First-principles data

[SCAN] AuPd3 (R-3m): theoretical band gap = 0.0 eV
[LAK] alpha-Ge₃N₄: electron effective mass = 0.26 m_e
[r2SCAN meta-GGA] face-centered cubic Pd, -3% biaxial strain in the (110) plane: volume = 15 Å³/atom [measured: unstrained Pd (Fm-3m): volume = 14.75 Å³/atom (diffraction)]
[DFT-LDA] ReWS₄ (P6̄m2) (remark: doubtful: it includes the strain energy of another functional's geometry): formation energy = -0.7 eV/atom
[PET-OMat-S (machine-learned potential)] ScZn3Ag4 (Im-3m): bulk modulus = 77 GPa
[DFT (PBE)] In₂ScYN₄ (Pmm2): longest distance from Sc to its first shell of neighbours = 2.373 Å
[DFT-LDA] InAlSc₈N₁₀ (P2/m), +4.5% biaxial strain in the (001) plane, other dimensions held: mean distance to the nearest neighbour = 2.236 Å, shortest distance from In to its first shell of neighbours = 2.310 Å, longest distance from In to its first shell of neighbours = 2.323 Å
[DFT (PBE)] Ni₂SiO₄ spinel, spins alternating (001) planes: magnetic moment = 0.0 μB/atom
[DFT (PBE)] kieserite-type H₂CoSeO₅, -1% biaxial strain in the (001) plane: magnetic moment = 0.3 μB/atom
[r2SCAN meta-GGA] NaO (Pm-3m): density of states within about 0.4 eV of the Fermi level = 1.098 states/eV per atom, energy relative to the P-62m structure = 546.1 meV/atom
[GFN1-xTB (tight binding)] GaAs (P6₃mc), on the lattice of InAs: bulk modulus = 26 GPa [measured: unstrained GaAs (F-43m): bulk modulus = 74.8 GPa]
[DFT (PBE)] PdNi (Pm3̄m), at 1.5 GPa: density of states within about 0.2 eV of the Fermi level = 1.384 states/eV per atom, mean Fermi velocity = 3.059 10⁵ m/s, spin polarisation near the Fermi level = -64.09 %, largest spin moment on one atom = 0.802 μB
[PET-OMat-S (machine-learned potential)] Sn₂Mn₅Ti (Amm2), +3% biaxial strain in the (100) plane, other dimensions held: energy relative to the unstrained cell = 11.83 meV/atom, mean in-plane stress, positive in tension = 3.896 GPa
[PET-OMat-S (machine-learned potential)] Pb₃Se₂Te (I4/mmm): lowest optical phonon at the zone centre (negative if imaginary) = -31.42 cm⁻¹
[PBEsol0] Sc₂YLaO₆ (P3̄m1): theoretical smallest direct gap = 5.691 eV
[DFT (PBEsol)] HfZrPb₂O₆ (P4/mmm) (remark: doubtful): hole mass (harmonic mean over directions) = 1.610 m_e